Computed values

TiNb3C2N2 (space group P3m1), +0.5% biaxial strain in the (0001) plane / PBE / mean atomic volume 11.1 Å³/atom
TiMoS3 (space group P2_1/m), -1.5% biaxial strain in the (001) plane / PBEsol / mean atomic volume 15.8 Å³/atom
In2Ga2As3P (space group P3m1), +1% biaxial strain in the (10-10) plane / PET-OMAD-S (machine-learned potential) / mean atomic volume 25.1 Å³/atom
HfRhGe (space group P-62m), at 2 GPa / PET-OMat-S (machine-learned potential) / mean atomic volume 16.4 Å³/atom
Mg3Mn20B6 (space group Fm-3m) / PBE / mean atomic volume 10.6 Å³/atom
HfTaSiGe (space group Pmm2) / PBE / mean atomic volume 17.3 Å³/atom
GeBiSbSe4 (space group I-4m2) / PBEsol / mean atomic volume 26.0 Å³/atom
SnZnS2 (space group Cm) / MACE-MPA-0+D3(BJ) (machine-learned potential) (remark: doubtful: it relaxed to a cell whose proportions differ from the given one's by over 8%) / mean atomic volume 21.8 Å³/atom
CoNi3Si2 (space group P2_1/m), +1.2% biaxial strain in the (001) plane / PET-OMat-S (machine-learned potential) / mean atomic volume 11.0 Å³/atom
tetragonal YNbO4 (space group I41/a), at 5 GPa / PET-OMAD-S (machine-learned potential) / mean atomic volume 11.7 Å³/atom [measured: YNbO4 (C2/c) at ambient pressure: volume = 12.36 Å³/atom (diffraction)]
baddeleyite (zirconium dioxide), -3% biaxial strain in the (001) plane / PET-MAD-S 1.6+D3(BJ) (machine-learned potential) / mean atomic volume 11.4 Å³/atom [measured: unstrained ZrO2 (P21/c): volume = 11.74 Å³/atom (diffraction)]
CdGa2SnO6 (space group P-6m2) / LDA / mean atomic volume 12.3 Å³/atom
SnZrSe4 (space group I-4), +3% biaxial strain in the (001) plane / r2SCAN / mean atomic volume 33.8 Å³/atom
Mo2SSe2Te (space group P3m1), +1% biaxial strain in the (0001) plane / PBE+D3(BJ) / mean atomic volume 20.4 Å³/atom
Cu2ZnSnS4 (space group I-42m), +2.4% biaxial strain in the (100) plane / PBE / mean atomic volume 20.8 Å³/atom [measured: unstrained Cu2ZnSnS4 (I-4): volume = 20.02 Å³/atom (293 K, diffraction)]
TiMoN (space group I-4m2), -1% uniaxial strain along [001] / PET-MAD-S 1.6 (machine-learned potential) / mean atomic volume 11.9 Å³/atom
ScInN2 (space group P4/mmm), +1% uniaxial strain along [001] / PBEsol / mean atomic volume 11.9 Å³/atom
MgZnSn2O6 (space group R3), -0.75% biaxial strain in the (0001) plane / rigid-ion Morse (force field) / mean atomic volume 11.2 Å³/atom
Cd4SSe2Te (space group Cm) / LDA / mean atomic volume 27.9 Å³/atom
indium (space group Cmce) / PBE / mean atomic volume 30.7 Å³/atom [measured: In (I4/mmm): volume = 26.02 Å³/atom (diffraction)]
InAlO3 (space group R32), +2.25% uniaxial strain along [0001] / SevenNet-0 (machine-learned potential) / mean atomic volume 11.0 Å³/atom
RbBi2 (space group Fd-3m) / revPBE / mean atomic volume 40.3 Å³/atom
Sr2FeVO6 (space group P4/mmm) / PBEsol / mean atomic volume 11.0 Å³/atom
PbZnSe2 (space group R3m), at 4.5 GPa / PBEsol / mean atomic volume 26.4 Å³/atom